Task: estimate the LAK result for Al<sub>3</sub>GaSb<sub>2</sub>As<sub>2</sub> [Fmm2, #42] (+1.6% biaxial strain in the (001) plane).
Answer: hole conductivity effective mass (directional harmonic mean) 0.188 m_e

Q: What does Tersoff (force field) give for Si-III?
A: The atomic volume is 18.3 Å³ per atom.
Experiment gives it a volume of 18.26 Å³/atom (diffraction).

Q: What does PBEsol give for B2 CoFe [Pm-3m]?
A: The second-order elastic constant C<sub>44</sub> is 149.4 GPa and the highest spin magnetic moment among all atomic sites is 2.719 Bohr magnetons.
In the lab, it shows an ordered moment of 2.9 μB (for Fe).

Q: What does PBE give for TiNb5C5 [Cm]?
A: The atomic volume is 12.1 Å³ per atom.

Task: estimate the LDA result for NbMo<sub>7</sub> [C2/m, #12].
Answer: D(E) averaged from about 0.2 eV below to about 0.2 eV above E<sub>F</sub> 0.573 states/eV per atom

Q: What does PBEsol give for Ga3P2As [P-4m2] (+0.75% uniaxial strain along [100])?
A: The atomic volume is 21.0 Å³ per atom.

Task: estimate the HSE06 result for a sheet of In6Se5S.
Answer: computed electronic band gap 2.35 eV

Q: What does SevenNet-0 (machine-learned potential) give for rutile HfO<sub>2</sub> [P4<sub>2</sub>/mnm, #136]?
A: The formation enthalpy is -3.57 eV per atom.
In experiments on HfO2 (phase not stated), the formation enthalpy is -273.6 kcal/mol (298.15 K, combustion calorimetry).

Q: What does LDA give for Ca2N [R-3m]?
A: The D(E) averaged from about 0.2 eV below to about 0.2 eV above E<sub>F</sub> is 0.301 states/eV per atom, the ⟨v<sub>F</sub>⟩ is 4.522 10⁵ m/s, the intraband plasma frequency ω<sub>p</sub> (isotropic average) is 2.748 eV, the in-plane Drude plasma frequency is 3.286 eV, the unscreened plasma frequency along c is 1.029 eV and the direction-averaged ρλ is 31.02 10⁻¹⁶ Ω m².
Measurements on Ca2N (R-3m) find a plasma energy of 2.78 eV (Drude-Lorentz fit to reflectivity).

Q: What does PBE give for TiVO4 [Cmmm]?
A: The atomic volume is 10.4 Å³ per atom.

Task: estimate the LDA result for SnBiSbSe<sub>4</sub> [I-4m2, #119].
Answer: atomic volume 27.4 Å³ per atom

Q: What does LDA give for Zr<sub>5</sub>C<sub>3</sub>Si<sub>2</sub> [R-3m, #166] (at 12 GPa)?
A: The ΔV/V<sub>0</sub> is -5.774 %.

Q: What does PBE give for ScInGa<sub>2</sub>O<sub>6</sub> [R3, #146]?
A: The CBM effective mass is 0.28 m_e.

Q: What does vdW-DF-cx give for CsF [Pm-3m, #221] (on the lattice of TlF) (remark: without LO-TO splitting)?
A: The maximum zone-center phonon frequency (no LO-TO splitting) is 208 cm-1.
As measured, CsF (Fm-3m) has a highest zone-centre phonon of 127 cm⁻¹ (film, far-infrared transmission).

Task: estimate the LDA result for Bi<sub>2</sub>RuAlO<sub>6</sub> [Fm-3m, #225] (at 4 GPa) (remark: doubtful).
Answer: net spin moment 0.00 μB/atom

Q: What does PBEsol give for PbGeCSi [R3m]?
A: The unit-cell edge length a is 3.134 Å, the lattice parameter c is 25.06 Å, the density is 7.476 g/cm³, the avg. NN distance r<sub>NN</sub> is 2.199 Å, the minimum first-shell distance around Si is 1.864 Å and the longest Si bond length in the first coordination shell is 1.864 Å.

Task: estimate the rev-vdW-DF2 result for tetragonal FeTe [P4/nmm].
Answer: net spin moment 0.98 μB/atom

Task: estimate the PBE result for Ta<sub>5</sub>NbC<sub>6</sub> [Pmmm, #47] (+1.5% biaxial strain in the (001) plane).
Answer: atomic volume 11.5 Å³ per atom

Q: What does Buckingham (force field) give for rutile TiO<sub>2</sub> [P4<sub>2</sub>/mnm, #136] (-0.75% biaxial strain in the (001) plane)?
A: The E<sub>strained</sub> − E<sub>unstrained</sub> is 1.640 meV atom⁻¹ and the ⟨σ<sub>∥</sub>⟩ (tension positive) is -3.498 GPa.

Q: What does optB88-vdW give for SrAuMnAs<sub>2</sub> [I-4m2, #119]?
A: The D(E) averaged from about 0.2 eV below to about 0.2 eV above E<sub>F</sub> is 0.258 states/eV per atom, the degree of spin polarisation around E<sub>F</sub> is 65.19 % and the highest spin magnetic moment among all atomic sites is 3.714 Bohr magnetons.

Q: What does HSE06@PBE give for Se<sub>3</sub>Cl<sub>2</sub> [P2<sub>1</sub>/c, #14]?
A: The computed electronic band gap is 2.36 eV.

Task: estimate the PBE+D3(BJ) result for AgO<sub>4</sub>I [I-42m, #121].
Answer: atomic volume 16.2 Å³ per atom
In experiments on AgO4I (I41/a), the volume is 14.51 Å³/atom (diffraction).

Q: What does PBEsol give for InBAsSb [Pmm2, #25]?
A: The density is 5.930 g/cm³, the avg. NN distance r<sub>NN</sub> is 2.278 Å, the unit-cell edge length a is 3.367 Å, the unit-cell parameter b is 4.020 Å, the lattice parameter c is 6.667 Å and the average B-site bond length (4 nearest neighbors) is 2.206 Å.

Task: estimate the PBE result for a two-dimensional (2D) nanosheet of VO<sub>2</sub>.
Answer: D(E) averaged from about 0.2 eV below to about 0.2 eV above E<sub>F</sub> 0.466 states/eV per atom, degree of spin polarisation around E<sub>F</sub> -67.88 % and highest spin magnetic moment among all atomic sites 0.746 Bohr magnetons

Q: What does r²SCAN give for Fe<sub>5</sub>Co<sub>4</sub>Pt [P4/mmm, #123]?
A: The D(E) averaged from about 0.2 eV below to about 0.2 eV above E<sub>F</sub> is 0.416 states/eV per atom, the degree of spin polarisation around E<sub>F</sub> is -40.52 % and the highest spin magnetic moment among all atomic sites is 3.140 Bohr magnetons.

Q: What does PBE give for Li2ClI [R-3m] (-1.2% biaxial strain in the (10-10) plane)?
A: The E<sub>strained</sub> − E<sub>unstrained</sub> is 0.795 meV atom⁻¹ and the ⟨σ<sub>∥</sub>⟩ (tension positive) is -0.492 GPa.

Task: estimate the LDA result for HfZr3Se8 [P-4m2] (at 0.5 GPa).
Answer: computed E<sub>g</sub> (direct) 0.197 eV

Task: estimate the GFN1-xTB (tight binding) result for Ga<sub>5</sub>PAs<sub>4</sub> [I-4, #82].
Answer: G<sub>H</sub> 30.31 GPa, E<sub>VRH</sub> 77.57 GPa, second-order elastic constant C<sub>11</sub> 93.41 GPa, second-order elastic constant C<sub>12</sub> 38.42 GPa, second-order elastic constant C<sub>13</sub> 44.37 GPa and second-order elastic constant C<sub>33</sub> 86.76 GPa

Q: What does LDA give for PtPdNi<sub>2</sub>Ge<sub>4</sub> [Pm, #6] (+1.5% shear strain between [100] and [010])?
A: The computed electronic band gap is 0.00 eV.

Q: What does MACE-MPA-0 (machine-learned potential) give for Cu<sub>2</sub>InAlO<sub>5</sub> [P6<sub>3</sub>/mmc, #194]?
A: The bulk elastic modulus is 147 GPa.

Q: What does PBEsol give for CuWO<sub>3</sub> [Pm-3m, #221] (on the lattice of LiWO3)?
A: The lowest zone-center optical phonon frequency (negative if imaginary) is -78.67 cm-1.

Task: estimate the PBEsol result for YAlN<sub>2</sub> [R3m, #160].
Answer: CBM effective mass 0.24 m_e